Compound	Symmetry	Functional	Result	expt.
rhombohedral KScO₂	R-3m, rhombohedral	HSE06	computed smallest direct band-gap energy Eg,dir 5.89 eV; computed fundamental gap including spin–orbit effects 5.35 eV	-
monoclinic TlPb₂TaO₆	C2/m, monoclinic	HSE06	computed smallest direct band-gap energy Eg,dir 2.70 eV; computed fundamental gap including spin–orbit effects 2.43 eV; computed lowest direct bandgap including spin-orbit interaction 2.64 eV	-
triclinic AlSO₂Cl₃	P-1, triclinic	r2SCAN+rVV10	computed smallest direct band-gap energy Eg,dir 4.41 eV	-
monoclinic RbLiF₃	P2₁/c, monoclinic	HSE06	computed smallest direct band-gap energy Eg,dir 2.69 eV; computed fundamental gap including spin–orbit effects 2.68 eV	-
orthorhombic cobalt diarsenide	Pbca, orthorhombic	HSE06	computed smallest direct band-gap energy Eg,dir 0.95 eV; computed fundamental gap including spin–orbit effects 0.94 eV	CoAs2 (P21/c): band gap 0.35 eV (thermal gap, approximate)
orthorhombic Ba₂OSe	Pmn2₁, orthorhombic	r2SCAN+rVV10	computed smallest direct band-gap energy Eg,dir 2.30 eV	-
delafossite AgScO₂	R-3m, rhombohedral	GW (G₀W₀@r2SCAN)	computed smallest direct band-gap energy Eg,dir 4.35 eV; Z factor at the valence band edge 0.76; quasi-particle pole strength at the conduction band bottom 0.78; computed fundamental gap including spin–orbit effects 3.69 eV; computed lowest direct bandgap including spin-orbit interaction 4.32 eV	optical gap 3.8 eV (powder, diffuse reflectance)
monoclinic Tl₂CeCu₂Se₄	C2/m, monoclinic	HSE06	computed smallest direct band-gap energy Eg,dir 1.43 eV; computed fundamental gap including spin–orbit effects 1.01 eV; computed lowest direct bandgap including spin-orbit interaction 1.31 eV	-
monoclinic BaMoN₃	C2/m, monoclinic	HSE06	computed smallest direct band-gap energy Eg,dir 1.28 eV; computed fundamental gap including spin–orbit effects 1.24 eV	-
BaFe(AsO4)2	C2	HSE06	computed smallest direct band-gap energy Eg,dir 2.25 eV	-
triclinic CsUH₂Cl₈	P-1, triclinic	HSE06	computed smallest direct band-gap energy Eg,dir 3.81 eV	-
monoclinic NaBa₃MoO₆	C2/c, monoclinic	r2SCAN+U	computed smallest direct band-gap energy Eg,dir 1.14 eV	-